Within PBEsol, Sr$_{2}$GeTe$_{3}$ [P-3m1] is found to have a D$_{calc}$ of 5.350 g/cm3, a mean nearest-neighbour distance of 3.175 Å, a lattice parameter a of 4.504 Å, a lattice parameter c of 22.28 Å and an average of the 6 shortest interatomic distances from the Sr site of 3.273 Å. Within PBE, HfO$_{2}$ [P4$_{2}$/nmc] is found to have a mean atomic volume of 11.2 A^3/atom. Experiment gives HfO2 (P21/c) a volume of 11.53 Å³/atom (diffraction). InCuAu$_{2}$Sn$_{2}$ [Immm] was studied in r2SCAN (remark: doubtful: it relaxed to a cell whose proportions differ from the given one's by over 8%), where its near-Fermi-level density of states (DOS, window half-width ≈ 0.2 eV) equals 0.370 states/eV per atom. Within PBE+U, GdBGeO5 [P31] is found to have an E$_{f}$ of -2.95 eV per atom. Ir$_{2}$PtNiSi$_{4}$ [Pm] (+2.4% strain along the [100] axis, no transverse cell relaxation) was studied in PET-OMat-S (machine-learned potential), where its E(ε) − E(0) equals 8.357 meV atom⁻¹ and its stress along the uniaxial loading direction (positive for tension) equals 7.664 GPa. Fe$_{5}$Ni [Cmmm] (ε$_{biax}$ = +1.5% in the (001) plane) was studied in EAM (force field), where its mean atomic volume equals 11.5 A^3/atom. Ti2Ni2InP [R3m] (on the lattice of Ti2Ni2AlP) was studied in PBE, where its VRH shear modulus G equals 77.14 GPa, its Hill Young's modulus E$_{H}$ equals 202.4 GPa, its C11 equals 277.3 GPa, its C12 equals 127.4 GPa and its C13 equals 127.9 GPa. Within rSCAN, SnSi$_{2}$O$_{6}$ [C2] is found to have a calculated direct gap E$_{g}$,dir of 4.037 eV.